DFT results

## Ti4CO [I41md]
DFT-r2SCAN results
product of λ and the phonons' mean square energy in r2SCAN, with any correction for spin-orbit coupling: 428 meV²
logarithmic mean energy of the phonons that couple in r2SCAN, with any correction for spin-orbit coupling: 32.0 meV

## Ba3 Bi2 O9 Te1 [P3̄c1]
r²SCAN+rVV10 results
volume: 16.3 Å³/atom
measured: volume = 16.41 Å³/atom (diffraction)

## As1 S3 Sc4 [R3̄m]
DFT-r2SCAN results
density: 3.96 g/cm³
energy above competing phases: 14 meV/atom
cohesive energy: 5.47 eV/atom
states at Fermi level: 0.45 per eV per atom

## Cd1 S3 Zn2 [Cc]
Boltzmann equation in r²SCAN results
share of the lattice thermal conductivity that is tunnelling between modes at 300 K by the Boltzmann equation in r2SCAN: 1.00 %
ratio of the best direction's lattice thermal conductivity to the worst's at 300 K by the Boltzmann equation in r2SCAN: 1.15
lattice thermal conductivity in its worst direction at 300 K by the Boltzmann equation in r2SCAN: 9.73 W/(m K)
mean width of the phonons, as a share of their frequency, at 300 K by the Boltzmann equation in r2SCAN: 1.40 %
mean lattice thermal conductivity in r2SCAN at 300 K: 10.4 W/(m K)

## cubic CdMn₇O₁₂
Meep, on r²SCAN results
wire-grid extinction ratio at 193 nm: 18.2 dB
wire-grid transmittance at 193 nm: 28 %

## Mn2 Rb1 S4 [P2/m]
r²SCAN+DMFT at 600 K with a fixed double counting, paramagnetic, with an assumed rate for phonons results
resistivity at 600 K by DMFT: 576 μΩ cm

## Sb2 Sn1 Te4 [R3̄m]
DFT-r2SCAN results
formation energy: -0.17 eV/atom
measured: formation enthalpy = -143.6 kJ/mol (298 K, EMF measurements)

## Co1 Fe1 Si1 [Pnma], (013) surface plane
DFT-r2SCAN results
surface energy: 1.84 J/m2

## Hf3 O8 Sr2 [P1̄]
Meep, on r²SCAN with the gap of HSE06 results
efficiency of a flat lens's zone at 365 nm: 57 %

## Mg7 N6 Si1 [Ibam], (112) surface plane
DFT-r2SCAN results
surface energy: 1.54 J/m2

## B1 K3 P2 [C2/c]
DFT-r2SCAN results
density: 1.82 g/cm³
energy above competing phases: -103 meV/atom
cohesive energy: 3.14 eV/atom
measured: B1 K3 P2 (monoclinic): density = 1.802 g/cm³ (single crystal, X-ray density)

## Cu1 Ga1 Se4 Si1 [I4̄]
DFT-HSE06 results
computed band gap: 2.63 eV

## Ge1 Se2 [P3̄m1], (0001) surface plane
r²SCAN+rVV10 results
surface energy: 0.16 J/m2

## Co3Al2Si [P4/mmm]
DFT-r2SCAN results
computed band gap: 0.00 eV

## O7 Sc2 Ti2 [Fd3̄m]
DFT-HSE06 results
volume: 10.6 Å³/atom

## Er2 Ga5 Pd3 [Cmc2₁], (001) surface plane
DFT-r2SCAN results
surface energy: 1.28 J/m2

## Ca1 N4 Ti3 [R3̄m]
DFT-r2SCAN results
shear modulus: 172 GPa
Young's modulus: 416 GPa

## KLa5Te8 [I-4]
DFT-HSE06 results
computed least direct gap: 1.84 eV
density: 6.31 g/cm³
energy above competing phases: 9 meV/atom

## Er1 Pm3 [P6₃/mmc]
DFT-r2SCAN results
volume: 33.5 Å³/atom

## B3 La1 Ni1 O7 [Cmme], (221) surface plane
r²SCAN+U results
surface energy: 1.02 J/m2

## CsAgTe3 [C2/c]
r²SCAN+rVV10 results
net magnetic moment: 0.00 μB/atom

## MnGaSbO5 [Pbam], (011) surface
r²SCAN+U results
surface energy: 0.56 J/m2

## Bi2 Ca3 O7 [Cmc2₁]
DFT-r2SCAN results
contrast of the reflectance between polarisations at 633 nm: 7 points
mean ε2 of the transitions between bands from 800 to 2500 nm: 3.4
mean absorption of a small sphere in water from 700 to 1350 nm: 14.4 μm² per μm³
mean absorption of a small sphere in water from 400 to 700 nm: 5.1 μm² per μm³

## Cu2C6N5H4Br [Cc]
r²SCAN+rVV10 results
density: 2.91 g/cm³
energy above competing phases: 268 meV/atom
cohesive energy: 4.90 eV/atom

## Au4 Ca1 Si2 [Cmmm]
DFT-r2SCAN results
spin polarisation of the current, negative for the minority spin: 0.00 %
lowest plasma frequency of any direction: 5.67 eV
highest plasma frequency of any direction: 6.35 eV
resistivity times mean free path: 12.1 10⁻¹⁶ Ω m²
resistivity times mean free path, along the best axis: 11.6 10⁻¹⁶ Ω m²
resistivity times mean free path, along the worst axis: 12.4 10⁻¹⁶ Ω m²

## Ag1 Cd1 Cu1 S4 Si1 [I4̄]
strained cells' levels (r²SCAN, without spin-orbit coupling) results
holes' deformation potential: 1.1 eV

## MgZrN2 [R-3m]
DFT-r2SCAN results
formation energy: -1.60 eV/atom

## Al2 Ga1 Te3 [C2/m]
DFT-HSE06 results
computed least direct gap: 2.13 eV

## L12 ScPt3 [Pm-3m]
DFT-r2SCAN results
bulk modulus: 219 GPa

## spinel CoCr₂O₄ [Fd3̄m], temperature: 300
Boltzmann equation in PET-OMat, on a structure that the potential relaxed and DFT didn't results
mean width of the phonons, as a share of their frequency, at 300 K by the Boltzmann equation in a learned potential: 0.53 %
share of the lattice thermal conductivity that is tunnelling between modes at 300 K by the Boltzmann equation in a learned potential: 1.52 %
share of the heat-carrying phonons' scattering that is by four-phonon collisions at 300 K by the Boltzmann equation in a learned potential: 3.5 %
free path beyond which half of the heat is carried at 300 K by the Boltzmann equation in a learned potential: 158.1 nm

## C1 Pd3 [R3̄c], (011̄2) surface plane
DFT-r2SCAN results
surface energy: 1.38 J/m2

## BaSr2MgSi2O8 [P-3m1]
DFT-r2SCAN results
net magnetic moment: 0.00 μB/atom